First-principles data

When WPt₃ (Cm) is calculated with r²SCAN, the bulk modulus K is 302 GPa.

We ran RPBE on a NiRh₃(0001) slab (P6₃/mmc) and found that its RPBE ΔE_ads(*N) is -0.32 eV, its RPBE ΔE_ads(*O) is 0.44 eV and its ΔE_N* − ΔE_O* (RPBE) is -0.76 eV.

When a GeS₂(011̄5) slab (R3̄m) is calculated with r2SCAN+rVV10, the surface energy per unit area is 0.22 J m⁻².

We ran r²SCAN on the (110) surface of Tm2RuAl (P4/mmm) and found that its workfunction is 3.77 eV.

When Cs₈ThPt₆ (R3̄) is calculated with r2SCAN+rVV10, the bulk modulus K is 20 GPa.

When K₁₆Mo₇O₂₉ (Pm) is calculated with HSE06, the computed direct band gap is 2.18 eV.

When BeHfN₂ (P3m1) is calculated with r²SCAN, the volume is 10.4 Å3/atom.

We ran HSE06 on SnO₂ (P321) and found that its computed Eg is 2.89 eV. In the lab, SnO2 (P42/mnm) shows a band gap of 3.6 eV (300 K, optical).

We ran r²SCAN on a Ra₉Pd₆O₂(101̄4) slab (R3̄) and found that its surface energy per unit area is 0.43 J m⁻².

We ran r2SCAN+rVV10, against HSE06's band edges on Al on Ti's site in Ti3O5(OH)2 (Cm) and found that its donor ionization energy is 3.57 eV.

We ran r²SCAN on Sc₄NiAu₃Pb₄ (P4̄3m) and found that its volume is 22.8 Å3/atom.

We ran r²SCAN on the (201) surface of ThN2 (C2/m) (remark: on (201), next to N and Th) and found that its H₂ dissociation barrier starting from the gas-phase molecule at the r2SCAN level is 0.3 eV, its H₂ dissociation barrier relative to the adsorbed molecule at the r2SCAN level is 0.38 eV, its H₂ dissociation TS energy (r2SCAN) is 0.30 eV and its DFT-r2SCAN energy of side-by-side H₂ dissociation products is -0.32 eV.